Calculated properties

Calculations on MgCdF4 (Cmmm) with DFT (PBE) yield a volume of 13.7 Å3/atom.

With PET-MAD-S 1.6 (machine-learned potential), we obtain for trigonal PbCd2SSe2 (P-3m1) (under biaxial strain of +1.2% in the (0001) plane) a volume of 24.3 Å3/atom.

Calculations on tetragonal TiHfCN (P4/mmm) (under biaxial strain of -2% in the (001) plane) with DFT (PBEsol) yield a volume of 10.4 Å3/atom.

Calculations on rhombohedral ordered Ge2.5Si0.5N4 (R-3m) (under biaxial strain of +1.5% in the (0001) plane) with DFT (PBE) yield a volume of 10.2 Å3/atom.

Calculations on trigonal Zn6SeS2Te3 (P31m) (under biaxial strain of +1.6% in the (0001) plane) with PET-OMat-S (machine-learned potential) yield a volume of 26.0 Å3/atom.

Calculations on trigonal WTi3Se5TeS2 (P3m1) with rVV10 yield a volume of 22.4 Å3/atom.

With DFT (r2SCAN), we obtain for Cu2ZnSnS4 (I-4) (+3% biaxial strain in the (001) plane) a volume of 20.2 Å3/atom. When unstrained Cu2ZnSnS4 (I-4) is measured, the volume is 20.02 Å³/atom (293 K, diffraction).

With DFT (PBE), we obtain for monoclinic ordered K0.8Na0.2Cl (C2/m) (under biaxial strain of +1% in the (001) plane) a volume of 30.5 Å3/atom.

Calculations on ZrSiC2 (R3m) (+1.5% uniaxial strain along [0001]) with DFT (r2SCAN) yield a volume of 13.5 Å3/atom.

Calculations on zinc-blende Si0.5Ge0.5 with GFN1-xTB (tight binding) yield a volume of 23.1 Å3/atom.

With DFT (PBE), we obtain for rhombohedral SnSi4CGe4 (R3m) a volume of 21.0 Å3/atom.

With DFT-LDA, we obtain for tetragonal CaMoS2Cl (I-4m2) a volume of 22.8 Å3/atom.

With DFT (PBEsol), we obtain for tetragonal ordered Zr0.25Ti0.75O2 (I-42m) a volume of 10.1 Å3/atom.

With DFT (PBE), we obtain for tetragonal Nd2VCrO6 (P4/mmm) a volume of 11.5 Å3/atom.

With DFT (PBEsol), we obtain for orthorhombic CoCuGe2 (Pmn21) (under biaxial strain of +0.5% in the (100) plane) a volume of 13.5 Å3/atom.

With DFT (PBEsol), we obtain for orthorhombic Ag3CuNi2Sn2 (Amm2) a volume of 15.6 Å3/atom.

With AM05, we obtain for hexagonal CO2 (P6222) (under an applied pressure of 3 GPa) a volume of 8.0 Å3/atom. Measurements on CO2 (Pa-3) at ambient pressure find a volume of 14.82 Å³/atom (150 K, diffraction).

Calculations on monoclinic ordered Hf0.4Ti0.6N (C2/m) (+2.25% uniaxial strain parallel to [001]) with DFT (PBE) yield a volume of 10.7 Å3/atom.

With PET-OMAD-S (machine-learned potential), we obtain for tetragonal CoIn3 (P42/mnm) (under biaxial strain of -1.5% in the (001) plane) a volume of 19.8 Å3/atom. Experimentally, unstrained CoIn3 (P42/mnm) has a volume of 20.70 Å³/atom (diffraction).

With DFT (r2SCAN), we obtain for GeSi2O6 (C2) a volume of 12.9 Å3/atom.

With PET-MAD-S 1.6 (machine-learned potential), we obtain for tetragonal HfZr2N3 (I4/mmm) (under biaxial strain of +2% in the (100) plane) a volume of 12.3 Å3/atom.

With SevenNet-l3i5 (machine-learned potential), we obtain for tetragonal Sr2Cu3O4Br2 (I4/mmm) (+1% uniaxial strain parallel to [001]) a volume of 19.2 Å3/atom. Experimentally, unstrained Sr2Cu3O4Br2 (I4/mmm) has a volume of 18.22 Å³/atom (diffraction).

Calculations on ScPtNiSi2 (I4mm) with MACE-MPA-0 (machine-learned potential) yield a volume of 15.2 Å3/atom.

With DFT (r2SCAN), we obtain for As3N5 (Imm2) (-1.2% biaxial strain in the (100) plane) a volume of 11.1 Å3/atom.

Calculations on cubic ordered Ca0.75Sr0.25 (Pm-3m) with MACE-MPA-0 (machine-learned potential) yield a volume of 45.4 Å3/atom.

With revPBE+D3(BJ), we obtain for wurtzite AlN a volume of 10.2 Å3/atom. Experiment gives it a volume of 10.43 Å³/atom (diffraction).

Calculations on monoclinic CrTiCN (Pm) with MACE-MPA-0 (machine-learned potential) yield a volume of 8.8 Å3/atom.

Calculations on cubic Na6AsPO8 (P23) with DFT (PBEsol) yield a volume of 13.5 Å3/atom.

With PET-OMat-S (machine-learned potential), we obtain for hexagonal TaNbCN (P-6) (-2% uniaxial strain parallel to [0001]) a volume of 11.8 Å3/atom.

Calculations on hexagonal In (P6/mmm) with DFT (PBE) (remark: doubtful) yield a volume of 28.2 Å3/atom. Experiment gives In (I4/mmm) a volume of 26.14 Å³/atom (diffraction).

Calculations on orthorhombic ordered FeSe0.75Te0.25 (Pmm2) (under biaxial strain of -1% in the (001) plane) with SevenNet-l3i5 (machine-learned potential) yield a volume of 16.0 Å3/atom.

With PET-MAD-S 1.6 (machine-learned potential), we obtain for Cd (Im-3m) a volume of 21.8 Å3/atom. Experimentally, Cd (P63/mmc) has a volume of 21.59 Å³/atom (diffraction).